B$_{3}$Co$_{4}$Mn$_{5}$ [Amm2] / r2SCAN / volume 10.3 Å³/atom
Ca$_{3}$N$_{2}$ [R-3c] / r2SCAN+rVV10 / volume 17.9 Å³/atom
Ba$_{9}$Dy$_{4}$Ga$_{2}$O$_{18}$ [P-3] / HSE06 (remark: 4f moments left out) / net magnetic moment 0.00 μB/atom
PtRh$_{2}$ [P6$_{3}$/mcm] / PBEsol / density 15.81 g/cm³ / states at Fermi level 1.59 per eV per atom
Rb2AgFeCl6 [Fm-3m] / r2SCAN+rVV10 / net magnetic moment 0.00 μB/atom
Br$_{2}$Yb [Pnma] / HSE06 / calculated least direct gap 3.30 eV
AlBr$_{4}$Cu [P-42c] / r2SCAN / bulk modulus 14 GPa
CsKMn$_{3}$S$_{4}$ [C2/m] / r2SCAN / net magnetic moment 0.00 μB/atom
Cl$_{12}$Mo$_{2}$Pd$_{3}$ [P2/m] / r2SCAN+U+rVV10 / density 4.16 g/cm³
AsNa$_{3}$S$_{4}$ [I-43m] / r2SCAN / net magnetic moment 0.00 μB/atom
Pb$_{3}$S$_{4}$Sr [Pm-3m] / r2SCAN+rVV10 / static dielectric constant 156.2
AgBiHf$_{2}$O$_{6}$ [R3] / r2SCAN / formation energy -2.56 eV/atom
Cu$_{3}$NaS$_{3}$ [P-31m] / r2SCAN / net magnetic moment 0.00 μB/atom
CaI$_{6}$Th [P-31c] / r2SCAN+rVV10 / net magnetic moment 0.00 μB/atom
PbS$_{3}$Sn [Pnma] / r2SCAN+rVV10 / energy to give off solid S 0.60 eV per S atom / mass that the first step gives off as S 7.6 %
BO$_{3}$Sm [Pnma] / PBE / volume 11.6 Å³/atom; vs lab value: BO3Sm (P1): volume = 11.80 Å³/atom (diffraction)
Bi$_{2}$I$_{3}$InO$_{3}$ [Pmmn] / r2SCAN+rVV10 / density 7.25 g/cm³ / energy above competing phases 43 meV/atom / cohesive energy 3.44 eV/atom
Ag$_{3}$S$_{4}$Sb [Cc] / r2SCAN / calculated least direct gap 0.65 eV
Cd3Si13P12Cl10 [P3] / r2SCAN+rVV10 / density 2.67 g/cm³ / energy above competing phases 17 meV/atom / cohesive energy 3.85 eV/atom
F$_{3}$Mn$_{2}$O [C2/m] / r2SCAN+rVV10 / density 4.29 g/cm³ / cohesive energy 4.73 eV/atom
F$_{5}$FeH$_{2}$ [C2/c] / r2SCAN / volume 11.6 Å³/atom
F$_{6}$Ni$_{2}$Rb [Fd-3m] / r2SCAN+U / density 4.13 g/cm³ / energy above competing phases 21 meV/atom / states at Fermi level 0.16 per eV per atom
Cu$_{2}$MgO$_{4}$ [Fd-3m] / r2SCAN+rVV10 / net magnetic moment 0.57 μB/atom
Fe$_{3}$La$_{3}$Mn$_{2}$O$_{12}$ [R3] / r2SCAN / volume 11.5 Å³/atom
F$_{6}$LiV$_{2}$ [P-31c] / r2SCAN+U / net magnetic moment 0.56 μB/atom
AgAuI$_{6}$Rb$_{2}$ [C2/m] / r2SCAN+rVV10 / net magnetic moment 0.00 μB/atom
ZrRh7 [Fm-3m] / r2SCAN / net magnetic moment 0.00 μB/atom
Cu$_{4}$RaSe$_{4}$Sn [Amm2] / HSE06 / net magnetic moment 0.00 μB/atom
P$_{2}$SSe$_{2}$ [Cm] / vdW-DF3-opt2 / volume 24.8 Å³/atom
F$_{6}$KKr$_{2}$Sb [Fm-3m] / r2SCAN / density 3.55 g/cm³ / energy above competing phases 22 meV/atom / cohesive energy 3.07 eV/atom
ClFeO [Pmmn] / PBE / largest atomic moment 3.42 μB / magnetisation 0.00 T / lead of parallel spins over the best other order -319 meV per magnetic atom
F$_{6}$SrV [Fm-3m] / r2SCAN+U (remark: the magnetic order is undecided) / largest atomic moment 0.79 μB / magnetisation 0.08 T / lead of parallel spins over the best other order 0.0 meV per magnetic atom